A neutral carbon-site vacancy in Si$_{4}$Ge$_{3}$C in #215 (supercell of 32 atoms) was studied in GFN1-xTB (tight binding), where its density of states within about 0.4 eV of the Fermi level equals 0.352 states/eV per atom.
Within r2SCAN meta-GGA, a (11$\bar{2}$0) slab of InGaN$_{2}$ (about 8 Å thick, orientation given in the ordered crystal's axes, with yttrium in place of the outermost indium) is found to have a computed band gap of 1.62 eV.
Within DFT (PBEsol), the (100) surface plane of KNi$_{2}$Se$_{2}$ in #139 (3.9 Å thick film) is found to have a work function of 4.42 eV.
Within MACE-MPA-0 (machine-learned potential), a silicon-on-boron substitution (site 1 of 3) in Al$_{2}$B$_{3}$N$_{5}$ in #160 (1 in every 12 substituted) is found to have a substitution energy of 0.27 eV.
InAlO$_{3}$ in #8 was studied in SevenNet-l3i5 (machine-learned potential), where its formation energy equals -2.13 eV/atom.
Within DFT (PBE), SiGe$_{5}$N$_{8}$ in #82 is found to have a lattice constant a of 6.830 Å and a lattice constant c of 6.768 Å.
A sheet of Pt4SeS7 in P3m1 (2 layers) was studied in HSE06 hybrid DFT (remark: doubtful), where its ionization potential equals 6.36 eV.
GaAl$_{3}$O$_{6}$ in #146 was studied in PBE0, where its computed band gap equals 7.13 eV. Experiment gives GaAl3O6 (alloy, R-3c) a band gap of 7.88 eV (film, XPS energy-loss onset).
The (010) surface plane of HgZn$_{3}$S$_{4}$ in #8 (5.8 Å thick film) was studied in DFT (PBEsol), where its ionization potential equals 6.07 eV.
Within DFT (PBE), LiBe$_{2}$PbGe in #129 (remark: doubtful) is found to have a density of states within about 0.2 eV of the Fermi level of 0.185 states/eV per atom.
Within rev-vdW-DF2, the (11-20) surface of InGa4P3As2 in R3m (8.0 Å film) is found to have an electron affinity of 3.99 eV.
Within PET-MAD-S 1.6 (machine-learned potential), a neutral native nitrogen interstitial in WC-type NbN (N-rich environment, 36 atoms per supercell) is found to have a formation energy of 4.02 eV.
Within HSEsol, CaPbTi2O5S in Amm2 is found to have a computed band gap of 2.87 eV.
Within DFT-LDA, MgCdSn2O6 in R3 (remark: doubtful: it includes the strain energy of another functional's geometry) is found to have a formation energy of -2.05 eV/atom.
Within r2SCAN meta-GGA, Hf$_{2}$SnGeO$_{8}$ in #71 is found to have a lattice constant a of 6.251 Å, a lattice constant b of 6.658 Å and a lattice constant c of 6.710 Å.
Within SevenNet-0 (machine-learned potential), HfZrTaNb$_{2}$N$_{5}$ in #44 (remark: doubtful: the cell and its end members may not have kept one structure) is found to have an energy of mixing from Zr2TaNb2N5 and Hf2TaNb2N5 in the Imm2 structure of -3.187 meV/atom.
Within DFT (PBE), a neutral As vacancy in wurtzite AlAs in P63mc (36-atom cell) (remark: doubtful) is found to have a net spin moment of the cell of 0.188 μB and a largest spin moment on one atom of 0.010 μB.
Neutral tungsten on the selenium site (next to 3 Mo) in WMoSe$_{2}$Te$_{2}$ in #156 (24-atom cell, chemical potentials of the pure elements) was studied in r²SCAN+rVV10, where its formation energy equals 5.67 eV.
Within DFT-LDA, Fe substituting for Pb in PbCdTe2 in R-3m (1 in 7) is found to have a lattice constant a of 4.309 Å, a lattice constant c of 20.99 Å, a mean distance from the doped site to its 6 nearest neighbours of 2.794 Å and a change in volume per atom of -3.359 %.
Ga$_{3}$B$_{3}$As$_{2}$N$_{4}$ in #8 was studied in DFT (PBEsol), where its volume equals 11.1 Å³/atom.
Within DFT (PBEsol), PtCu3 in Pm-3m is found to have a density of states within about 0.4 eV of the Fermi level of 0.412 states/eV per atom.
The (10$\bar{1}$0) surface plane of PdNi in #166 (6.1 Å thick film) was studied in DFT-LDA, where its magnetic moment equals 0.55 μB/atom.
The (11$\bar{2}$0) surface plane of w-BN (3.8 Å thick film) was studied in DFT (PBEsol) (remark: doubtful: it includes the strain energy of another functional's geometry), where its surface energy equals 2.82 J/m2.
Within r2SCAN meta-GGA, a tin-on-antimony substitution in La$_{4}$BiSb in #107 (1 in every 5 substituted) is found to have a substitution energy of 1.01 eV.